Task: estimate the r2SCAN+D3(BJ) result for a substitutional As impurity at the S site in Zr3S2Se4 (space group P-3m1, no. 164) (1 out of 8).
Answer: unit-cell edge length a 3.753 Å, lattice parameter c 18.07 Å, ⟨d⟩ from the doped site to its 3 NNs 2.658 Å and volume change per atom -0.509 %

Q: What does DFT-PBE give for Ti substituting for Sc in ScS (space group R-3m) (under +3% of biaxial strain in the (111) plane, 12.5% Ti)?
A: The unit-cell edge length a is 3.803 Å, the lattice parameter c is 8.687 Å, the ⟨d⟩ from the doped site to its 6 NNs is 2.619 Å and the volume change per atom is -0.738 %.

Q: What does PBE+D3(BJ) give for WTaS4 (space group P1, no. 1)?
A: The unit-cell edge length a is 3.233 Å, the lattice parameter b is 5.611 Å, the lattice parameter c is 6.201 Å, the theoretical density is 7.633 g/cm³, the ⟨d_NN⟩ is 2.423 Å and the average bond length from Ta to its 6 closest atoms is 2.450 Å.

Q: What does DFT-PBE give for TiHfSi4 (space group F222, no. 22)?
A: The unit-cell edge length a is 4.935 Å, the lattice parameter b is 8.459 Å and the lattice parameter c is 8.768 Å.

Q: What does DFT (r2SCAN) give for a substitutional Cl impurity at the O site (site 3 of 10) in ScYSiO5 (space group C2, no. 5) (1 out of 20)?
A: The unit-cell edge length a is 14.16 Å, the lattice parameter b is 6.638 Å, the lattice parameter c is 10.30 Å, the d_avg (doped site to nearest atom) is 2.134 Å and the volume change per atom is 2.547 %.

Q: What does DFT-PBE give for Li3As (space group P6/mmm, no. 191)?
A: The unit-cell edge length a is 4.534 Å and the lattice parameter c is 4.930 Å.

Measurements on ZrCoSb (F-43m) find a = 6.074 Å (300 K, powder XRD).
Q: What does DFT-PBEsol give for half-Heusler ZrCoSb (space group F-43m)?
A: The unit-cell edge length a is 6.024 Å, the theoretical density is 8.264 g/cm³, the ⟨d_NN⟩ is 2.608 Å and the average bond length from Sb to its 4 closest atoms is 2.608 Å.

Task: estimate the DFT (r2SCAN) result for ZrSi2 (space group C2/c, no. 15).
Answer: unit-cell edge length a 3.688 Å, lattice parameter b 14.88 Å and lattice parameter c 3.663 Å

Q: What does DFT-PBE give for GaIn5N6 (space group P3m1, no. 156)?
A: The unit-cell edge length a is 3.516 Å and the lattice parameter c is 17.13 Å.

Task: estimate the DFT-PBE result for a substitutional N impurity at the O site (site 1 of 2) in NiTi3O6 (space group R3, no. 146) (x_N = 16.7%).
Answer: unit-cell edge length a 5.081 Å, lattice parameter c 14.12 Å, ⟨d⟩ from the doped site to its 4 NNs 1.954 Å and volume change per atom 0.770 %

Task: estimate the DFT-PBE result for Mn substituting for Ru in FeSi-type RuSi (space group P213) (1 in 16).
Answer: unit-cell edge length a 4.723 Å, ⟨d⟩ from the doped site to its 13 NNs 2.669 Å and volume change per atom -0.820 %

Q: What does DFT (r2SCAN) give for In2Ga3As5 (space group Cm)?
A: The unit-cell edge length a is 13.68 Å, the lattice parameter b is 4.127 Å, the lattice parameter c is 10.13 Å and the angle β between the conventional lattice vectors a and c is 119.3 deg.

Q: What does DFT (r2SCAN) give for Cu2SrAs2 (space group P-3m1, no. 164)?
A: The unit-cell edge length a is 4.055 Å and the lattice parameter c is 7.244 Å.

Task: estimate the DFT-PBE result for a substitutional Sb impurity at the Te site (site 2 of 4) in Sn4PbSeTe4 (space group Fmm2, no. 42) (1 out of 12) (remark: doubtful: the k-mesh, or the interpolation on it, may be too coarse).
Answer: unit-cell edge length a 6.279 Å and lattice parameter b 6.408 Å

Q: What does DFT-PBE give for a substitutional Ag impurity at the Cu site in CuNaO2 (space group C2/m, no. 12) (1 out of 6)?
A: The unit-cell edge length a is 6.653 Å, the lattice parameter b is 2.823 Å, the lattice parameter c is 6.158 Å, the ⟨d⟩ from the doped site to its 4 NNs is 2.005 Å and the volume change per atom is 2.271 %.

Experimentally, unstrained Bi2Te2Se (R-3m) has a = 4.284, c = 29.669 Å (X-ray diffraction).
Task: estimate the PBE+D3(BJ) result for Bi2Te2Se (space group R-3m, no. 166) (with -1% equibiaxial strain parallel to (0001) in the ordered crystal's frame).
Answer: unit-cell edge length a 4.255 Å and lattice parameter c 29.93 Å